First-principles data

At the DFT (PBE) level, K3Ta2AsS11 (Cc) shows a mean atomic volume of 26.8 A^3/atom. In the lab, it shows a volume of 24.22 Å³/atom (100 K, diffraction).